Computed values

1. ordered AlP<sub>0.5</sub>As<sub>0.5</sub> in P-4m2, tetragonal: GGA-PBEsol (remark: without LO-TO splitting) ω<sub>max</sub>(Γ) 420 cm^-1
2. ZnB4Ge in Pmmm, No. 47, at the lattice parameters of ZnB4Pb: GGA-PBEsol calculated band gap E<sub>g</sub> 0.00 eV
3. rutile-type SiO<sub>2</sub>, under uniaxial strain of +3% in the [100] direction: GW (G₀W₀@PBE) calculated band gap E<sub>g</sub> 7.77 eV; vs measured: unstrained SiO2 (P42/mnm): optical gap = 8.75 eV (single crystal, 290 K, optical absorption threshold)
4. MgAu3 in P63/mmc: GGA-PBE theoretical density 14.36 g/cc, mean nearest-neighbour (NN) spacing 2.897 Å, unit cell dimension a 5.826 Å, c-axis lattice parameter 4.841 Å, mean bond length between the Au site and its 12 nearest neighbours 2.932 Å